First-principles data

crystal & symmetry & theory & result & lab value \\
\hline
spinel CdCr₂S₄ & - & LAK & maximum spin magnetic moment on a single atom 3.063 μ_B & ordered moment = 3 μB (normal cubic spinel, single crystal, for Cr, 2 K, SQUID magnetometry) \\
Cd₃Zn₃C₂Te₂ & #35 & PET-OMAD-S (machine-learned potential) & Hill-averaged shear modulus G_H 18.56 GPa; Young's modulus E in the Hill approximation 51.13 GPa & - \\